Computed values

InAl2As3 [P3m1] | PET-MAD-S 1.6 (machine-learned potential) | shear modulus (Hill average): 33.74 GPa | Young's modulus (Hill average): 86.01 GPa | elastic constant C11: 114.4 GPa | elastic constant C12: 41.13 GPa | elastic constant C13: 33.75 GPa | elastic constant C33: 126.2 GPa
AlSb2PTe5 [P-3m1], P-3m1 order with 33% unlike pairs | r²SCAN+rVV10 (remark: doubtful: it includes the strain energy of another functional's geometry) | energy relative to the P3m1 order: 1.370 meV/atom
europium titanium oxide EuTiO3 [Pm-3m, No. 221], 9 GPa | PBEsol | net moment: 1.36 μB/atom; vs measured: EuTiO3 (perovskite, slightly tetragonal at low temperature, I4/mcm) at ambient pressure: saturation moment per atom 1.346 μB (powder, SQUID magnetometry)
SrRu2PbO6 [P4/mmm], at 2 GPa | PBE | density of states within about 0.2 eV of the Fermi level: 1.040 states/eV per atom
NiRu intermetallic [R-3m, No. 166] | LDA | density of states within about 0.2 eV of the Fermi level: 1.340 states/eV per atom | mean Fermi velocity: 3.658 10⁵ m/s
hafnium titanium niobium nitride Hf3Ti2NbN6 [Amm2, No. 38], ε_[100] = +4.5%, uniaxial | PET-MAD-S 1.6 (machine-learned potential) | energy relative to the unstrained cell: 29.21 meV/atom | uniaxial stress, positive in tension: 17.64 GPa
γ-Si3N4 [Fd-3m, No. 227], +1.2% (001) biaxial strain | PBEsol | density: 3.949 g/cm³ | mean distance to the nearest neighbour: 1.812 Å | shortest distance from N to its first shell of neighbours: 1.787 Å | longest distance from N to its first shell of neighbours: 1.899 Å | strain normal to the (001) plane: -0.864 %; vs measured: unstrained Si3N4 (γ (cubic spinel), Fd-3m): density 4.012 g/cm³ (polycrystal)
MnZnPI [Cm], +2.25% biaxial strain in the (010) plane | PBEsol | net moment: 0.00 μB/atom
Ce [Cmcm] | PBEsol | energy relative to the fcc structure: 20.18 meV/atom
In3AsSb2 [I4/mmm, No. 139], -4.5% (001) biaxial strain | PBEsol (remark: doubtful: the k-mesh, or the interpolation on it, may be too coarse) | density of states within about 0.2 eV of the Fermi level: 0.562 states/eV per atom
ordered In0.25Ga0.75N [P63mc, No. 186], sheared by +1.12% between the [1-100] and [0001] axes | PET-OMat-S (machine-learned potential) | energy relative to the unstrained cell: 0.421 meV/atom | shear stress: 0.910 GPa
scandium tantalum oxide ScTaO4 [P-4m2, No. 115] | B3LYP | calculated smallest direct gap: 4.621 eV
barium tantalum oxide BaTaO3 [Pm-3m, No. 221], +1.5% (111) biaxial strain | PBE | volume: 14.2 Å³/atom
MgO [P42/mnm] | r2SCAN | hole mass (harmonic mean over directions): 2.000 m_e | melting point: 2320 K; vs measured: MgO (periclase, Fm-3m): melting point 3070 K
ordered In0.5Ga0.5Sb [P3m1, No. 156] | LDA | lowest optical phonon at the zone centre (negative if imaginary): 31.85 cm⁻¹
IrCo4Al7 [Pmmm] | PBE | density of states within about 0.4 eV of the Fermi level: 0.632 states/eV per atom